crystal	symmetry	system	functional	remark	result	measured
Pd₃PtGe₂	C2/c, #15	Sb_Ge defect, substituted fraction x = 1/8	DFT-HSE06	doubtful: it includes the strain energy of another functional's geometry	substitution energy E_sub 0.69 eV	-
(101)-oriented TiAu₂ surface	I4/mmm, #139	9.5-Å-thick slab	vdW-DF2	doubtful	vacuum work function 4.78 eV	-
Mg₃YNi₈	R3m, #160	-	DFT-r2SCAN	-	D(E) averaged from about 0.4 eV below to about 0.4 eV above E_F 0.875 states/eV per atom	-
(0001)-oriented Pt₂Ga₂Al surface	P-3m1, #164	10.3-Å-thick slab	HSE12	doubtful: it includes the strain energy of another functional's geometry	surface energy γ 1.34 J/m²	-
Y₂FeC₂	C2/m, #12	-	DFT-HSE06	doubtful: it includes the strain energy of another functional's geometry	E_form -0.20 eV per atom	-
Mg₈LaZn₄	I4/mmm, #139	neutral V_Mg defect (12-fold site), 52-atom host supercell	vdW-DF2	-	D(E) averaged from about 0.4 eV below to about 0.4 eV above E_F 0.427 states/eV per atom	-
In2Al4N5As	P3m1	neutral Al interstitial, 48-atom cell, from the pure elements	AM05	doubtful: it includes the strain energy of another functional's geometry	defect formation enthalpy ΔH_f 2.65 eV	-
Bi₂TeSe₂	Cm, #8	-	r2SCAN+D3(BJ)	-	mean Te–neighbor distance (3 nearest neighbors) 3.027 Å; mean Se–neighbor distance (3 nearest neighbors) 2.972 Å	-
HgSnBi₂	Fm-3m, #225	-	PET-OMAD-S (machine-learned potential)	-	volume per atom 27.2 Å³ per atom	-
Sr₆TiO₈	Fm-3m, #225	-	HSE06+BSE	-	electron–hole binding energy of the lowest direct excitonic state 1.353 eV; lowest dipole-allowed exciton energy 3.542 eV; refractive index n at 589 nm with electron-hole interaction 2.003	-
LaNiO₆I	P312, #149	-	DFT-PBEsol	-	electron effective mass 0.92 m0	-
Mg₄Ag₃Ge	R-3m, #166	neutral V_Mg defect (14-fold site), 32-atom cell, μ_i = μ_i(pure element)	DFT-HSE06	doubtful: it includes the strain energy of another functional's geometry	defect formation enthalpy ΔH_f 1.13 eV	-
CuSbTe	P2₁3, #198	P_Te defect, substituted fraction x = 1/8	r2SCAN+SOC	-	D(E) averaged from about 0.4 eV below to about 0.4 eV above E_F 0.453 states/eV per atom	-
V₄Al₃	I4/mmm, #139	-	DFT-PBEsol	-	elastic stiffness constant C33 240.2 GPa; elastic stiffness constant C44 119.2 GPa; ν_VRH 0.237; longitudinal sound speed in the polycrystalline material 7.577 km s⁻¹; transverse wave speed c_T in a polycrystalline solid 4.447 km s⁻¹; Θ_D (elastic) 608.6 K	-
(110)-oriented thortveitite-type scandium pyrogermanate surface	-	10.3-Å-thick slab	HSEsol	-	calculated band gap E_g 5.87 eV	-
CsKZnSn	P2₁/m, #11	Sr_Cs defect, substituted fraction x = 1/8	DFT-PBEsol	-	calculated largest energy gap near the Fermi level 0.298 eV; calculated occupied-unoccupied gap 0.000 eV	-
ScZrZn3	Cmcm	-	PET-OMat-S (machine-learned potential)	without LO-TO splitting	highest-frequency Γ mode without LO–TO splitting 241 cm^-1	-
(0001)-oriented Ni3Ti-type TiPt₃ surface	-	4.5-Å-thick slab	DFT-r2SCAN	-	D(E) averaged from about 0.2 eV below to about 0.2 eV above E_F 1.106 states/eV per atom	-
V3Fe2	P4/mmm	(110) surface, 8.1 Å film	DFT-r2SCAN	doubtful	vacuum work function 4.51 eV	-
(100)-oriented Ca₂PF surface	Pmmn, #59	9.6-Å-thick slab	DFT-PBEsol	-	surface energy γ 1.24 J/m²	-
Mg₂MoPd₉	P4/mmm, #123	Cd_Mg defect, substituted fraction x = 1/8	optPBE-vdW	doubtful: it includes the strain energy of another functional's geometry	substitution energy E_sub 0.99 eV	-
BaCaIr₂N₂	P-4m2, #115	-	r2SCAN+SOC	-	D(E) averaged from about 0.4 eV below to about 0.4 eV above E_F 0.318 states/eV per atom	-
Hf6FeNi	I4/mmm	(100) surface, 4.5 Å film	DFT-r2SCAN	-	surface energy γ 1.71 J/m²	-
InBi	P4/nmm	-	DFT-HSE06	-	D(E) averaged from about 0.2 eV below to about 0.2 eV above E_F 0.234 states/eV per atom; ⟨v_F⟩ 7.673 10⁵ m/s	-
NiAgCu₂Al₆	P3m1, #156	-	PET-OMat-S (machine-learned potential)	-	elastic stiffness constant C44 47.73 GPa; ν_VRH 0.288; longitudinal sound speed in the polycrystalline material 5.932 km s⁻¹; transverse wave speed c_T in a polycrystalline solid 3.235 km s⁻¹; Θ_D (elastic) 432.9 K	-
SnInSbTe₄	R3m, #160	2D sheet, 1 ML	DFT (LDA)	doubtful	ionisation energy 5.35 eV	-
ZrTi₂Te₆	P-31m, #162	-	DFT-r2SCAN	-	D(E) averaged from about 0.4 eV below to about 0.4 eV above E_F 0.442 states/eV per atom	-
(010)-oriented BaCuCrTe₃ surface	P2₁/m, #11	4.2-Å-thick slab	DFT-r2SCAN	-	ionisation energy 4.71 eV	-
MnRh₃Ga₂	P-3m1, #164	neutral V_Ga defect, 36-atom cell, μ_i = μ_i(pure element)	AM05	doubtful: it includes the strain energy of another functional's geometry	defect formation enthalpy ΔH_f 3.47 eV	-
CsKLiSb	P2₁/m, #11	-	DFT-PBEsol	-	directional harmonic mean hole mass ⟨1/m_h*⟩⁻¹ 1.637 m0; alloy formation enthalpy from the Cmcm parent compounds K₂LiSb and Cs₂LiSb -0.242 meV atom⁻¹	-
BaB₆ (barium hexaboride)	Pm-3m, #221	-	DFT-r2SCAN	-	cell length a 4.267 Å; density 4.321 g cm⁻³; mean nearest-neighbor separation 1.954 Å; minimum atomic pair distance r_min 1.756 Å	a = 4.262 Å, density 4.25 g/cm³ (X-ray density)
KMnF4	P21/c	(010) surface, 3.8 Å film	DFT-r2SCAN	-	CBM depth below vacuum 4.74 eV	-